First-principles data

TiIrCoAl (F-43m), at 16 GPa; GGA-PBEsol; net spin moment: 0.25 μ_B/atom
CdHg3S4 (P-43m); HSE; calculated lowest direct band-gap energy E_dir: 0.782 eV
SrC2-II; SCAN+rVV10; cell volume per atom: 19.0 Å³/atom [measured: volume 19.25 Å³/atom (diffraction)]
Ag2 K1 Na1 Te2 (P-3m1, No. 164); r²SCANh; calculated lowest direct band-gap energy E_dir: 1.445 eV